Simulation summary

MnF4 (manganese(IV) fluoride) (Pmmn, No. 59) by r2SCAN+U -> magnetization M 0.00 μ_B/atom
zircon-type yttrium chromate(V) by r2SCAN+U -> atomic volume 13.2 Å3/atom; vs expt.: volume 13.17 Å³/atom (diffraction)
SrAl2Se4 (I422) by r2SCAN+rVV10 -> mass per unit volume 4.10 g/cm³, decomposition energy ΔEd (compound minus competing phases) 15 meV atom⁻¹, cohesive energy of the solid 4.34 eV per atom
olivine-type lithium lutetium orthosilicate by HSE06 -> computed smallest direct gap 6.59 eV, mass per unit volume 5.58 g/cm³, decomposition energy ΔEd (compound minus competing phases) -2 meV atom⁻¹
Ga4Ti5 (P6_3/mcm, No. 193) by r²SCAN (remark: the magnetic order is undecided) -> magnetization M 0.27 μ_B/atom
LuLaSe3 (Cmcm, No. 63) by r2SCANh -> atomic volume 26.8 Å3/atom
HgNaSBr (Pmma, No. 51) by PBE -> formation energy -0.84 eV per atom
Co4LaKP4 (P4/mmm, No. 123), without spin polarization by r²SCAN -> atomic volume 16.7 Å3/atom
SmCrO4 (samarium chromate(V)) (I4_1/amd, No. 141) by PBE (remark: 4f moments left out) -> magnetization M 0.17 μ_B/atom
MnO2 (manganese(IV) oxide) (I4/m, No. 87) by r²SCAN -> site magnetic moment (max.) 2.46 μ_B, Js 0.00 T, energy gain of the FM state over the most stable alternative spin configuration -43 meV per magnetic atom; vs expt.: MnO2 (P42/mnm): ordered moment 2.34 μB (for Mn)
Cu2Sb (dicopper antimonide) (P4/nmm, No. 129) by PBE -> formation energy 0.02 eV per atom; vs expt.: formation enthalpy -12.6 kJ/mol (γ)
ZnSi4P4Br2 (P-3m1) by r2SCAN+rVV10 -> K0 38 GPa
GdRhBiH2 (P63/mmc) by r²SCAN -> mass per unit volume 10.23 g/cm³, decomposition energy ΔEd (compound minus competing phases) 66 meV atom⁻¹, cohesive energy of the solid 3.85 eV per atom, density of states at the Fermi level 0.22 per eV per atom
delafossite silver iron oxide (R-3m, No. 166) by HSE06 -> site magnetic moment (max.) 4.05 μ_B, Js 0.00 T, energy gain of the FM state over the most stable alternative spin configuration 1 meV per magnetic atom
ordered Te3BrCl (P-1, No. 2) by r2SCAN+rVV10 -> mass per unit volume 5.23 g/cm³, decomposition energy ΔEd (compound minus competing phases) 24 meV atom⁻¹, cohesive energy of the solid 2.36 eV per atom
Cd7AgPt2 (R-3m, No. 166) by r²SCAN -> formation energy -0.18 eV per atom
Ni4CaP2 (P4_2/mnm, No. 136) by r2SCAN+rVV10 -> formation energy -0.73 eV per atom
orthorhombic plumbous chloride by r2SCAN+rVV10 -> atomic volume 25.8 Å3/atom; vs expt.: volume 25.91 Å³/atom (diffraction)
KNaPd2H6 (Fm-3m) by r²SCAN -> mass per unit volume 4.69 g/cm³, cohesive energy of the solid 2.66 eV per atom, density of states at the Fermi level 0.133 per eV per atom
Be3CaKF9 (P-6c2, No. 188) by r2SCAN0 -> formation energy -3.71 eV per atom
IrTeBr (P-3m1) by HSE06 -> computed smallest direct gap 2.16 eV
Ga3Ag2Cl13 (Cm, No. 8) by r2SCAN+D4 -> formation energy -1.08 eV per atom
Ni6FeY2 (R-3m, No. 166) by r²SCAN -> site magnetic moment (max.) 2.98 μ_B, Js 0.00 T, magnitude of the spin polarization at the Fermi level 0.0 %, energy gain of the FM state over the most stable alternative spin configuration -9 meV per magnetic atom
Mn3Pb2O8 (C2/m, No. 12) by r2SCAN+U+rVV10 -> site magnetic moment (max.) 2.63 μ_B, Js 0.62 T, energy gain of the FM state over the most stable alternative spin configuration 1 meV per magnetic atom